LaTa3O9 (space group C2/m), +2% uniaxial strain along [010], other dimensions held by PBE0@PBE -> calculated smallest direct gap 4.979 eV
VAl (space group P-6m2) by revPBE -> mean atomic volume 14.8 Å³/atom
ZrSiO4 (space group F-43m) by r2SCAN -> electron effective mass m* 0.66 m_0
Mn3FeNi12 (space group P4/mmm) by PBEsol -> magnetization M 1.13 Bohr magnetons per atom
Hf2Se3S, sheet, +1.6% uniaxial strain along a shortest lattice vector, other dimensions held by PBE -> direction-averaged hole mass m_h (harmonic mean) 0.205 m_0, strain energy per atom 2.183 meV per atom, uniaxial stress (tension positive) 1.114 N/m
HfTiSiGe (space group Pmmm) by PBE -> calculated energy band gap 0.00 eV
Ag (space group Fm-3m) by optB88-vdW -> mean atomic volume 17.8 Å³/atom [observed: volume = 17.06 Å³/atom (diffraction)]
In2SbCl (space group Pmn21), +2% uniaxial strain along [010], other dimensions held by PET-OMat-S (machine-learned potential) (remark: without LO-TO splitting) -> highest Γ-point phonon frequency 194 cm-1
Zr4C3N (space group Pm-3m) by PET-MAD-S 1.6 (machine-learned potential) -> polycrystalline longitudinal elastic wave velocity v_l 7.999 km s⁻¹, aggregate shear-wave velocity V_S 4.914 km s⁻¹, Debye temperature Θ_D from the average sound velocity 689.0 K
CsCl-type RbI (space group Pm-3m), on the lattice of KI by PBEsol -> mean high-frequency relative permittivity 3.555 [observed: unstrained RbI (Fm-3m): electronic permittivity = 2.714 (at 589 nm, at sodium D line, not extrapolated to infinite wavelength)]
HfZrSe4, ultrathin sheet by r2SCAN -> electron affinity (EA) 5.09 eV
FePtNi2 (space group Pmmm), +1.6% biaxial strain in the (001) plane by PBEsol -> maximum first-shell bond length around nickel 2.705 Å, out-of-plane strain normal to (001) -1.454 %